Computed values

Within GGA-PBEsol, 15R-zinc monosulfide [R3m, no. 160] is found to have a calculated smallest direct gap of 2.113 eV. In experiments on ZnS (sphalerite, F-43m), the band gap is 3.6 eV (at Γ).

Within MACE-MPA-0+D3(BJ) (machine-learned potential), cristobalite-like boron orthophosphate (+1.6% biaxial strain in the (001) plane) is found to have a volume of 10.8 Å³/atom. When unstrained BPO4 (I-4) is measured, the volume is 10.38 Å³/atom (diffraction).

Within GGA-PBEsol, SnGe3O8 [P2] (-1% uniaxial strain along [001]) (remark: without LO-TO splitting) is found to have a highest zone-center phonon frequency of 771 cm-1.

Within HSE06@PBE, GeSnO2 [P4mm] (on the lattice of CdSnO2) is found to have a calculated band gap of 1.95 eV.

orthorhombic Sn3SSe2 [Immm, no. 71] was studied in DFT-LDA (remark: without LO-TO splitting), where its highest zone-center phonon frequency equals 175 cm-1.

rhombohedral cadmium zirconate [R3c, no. 161] was studied in GGA-PBEsol (remark: without LO-TO splitting), where its highest zone-center phonon frequency equals 739 cm-1.

Within rSCAN, orthorhombic MnOsO4 [Cmmm, no. 65] (remark: doubtful: it includes the strain energy of another functional's geometry) is found to have a formation energy of -1.53 eV/atom.

PbZrTa2Se8 [Cm] was studied in AM05 (remark: doubtful: it includes the strain energy of another functional's geometry), where its formation energy equals -0.61 eV/atom.

Within LAK, orthorhombic Mg7S6Se [Imm2, no. 44] (remark: doubtful: it includes the strain energy of another functional's geometry) is found to have a formation energy of -1.66 eV/atom.

Within revPBE, tetragonal ordered Ge0.125Si0.875 [P-4m2, no. 115] (-3% biaxial strain in the (001) plane) is found to have a volume of 20.3 Å³/atom.

HfWO5 [Pmc21] was studied in DFT-LDA, where its calculated smallest direct gap equals 0.600 eV.

monoclinic NiFe2Li3O6 [C2/m, no. 12] was studied in PBE+U, where its lattice constant a equals 13.02 Å, its lattice constant b equals 2.941 Å, its lattice constant c equals 5.930 Å and its β of the conventional cell equals 103.8 °.

tetragonal InGaNSb [P4/mmm, no. 123] was studied in GGA-PBEsol, where its lowest optical phonon at the zone centre (negative if imaginary) equals -343.2 cm⁻¹.

VHfTa2Ge2 [Amm2] (at 6 GPa) was studied in r2SCAN meta-GGA, where its density of states within about 0.2 eV of the Fermi level equals 0.616 states/eV per atom.

PbSrHf2O6 [Amm2] was studied in DFT-LDA, where its density equals 9.131 g/cm³, its mean distance to the nearest neighbour equals 2.110 Å, its lattice constant a equals 8.137 Å, its lattice constant b equals 5.744 Å, its lattice constant c equals 5.819 Å and its mean distance from the Pb site to its 12 nearest neighbours equals 2.925 Å.

tetragonal ordered Mg0.5Zn0.5O [P-4m2, no. 115] (at 10 GPa) was studied in HSEsol, where its calculated smallest direct gap equals 3.845 eV. Measurements on Mg0.5Zn0.5O (alloy, P63mc) find a band gap of 4.5 eV (film).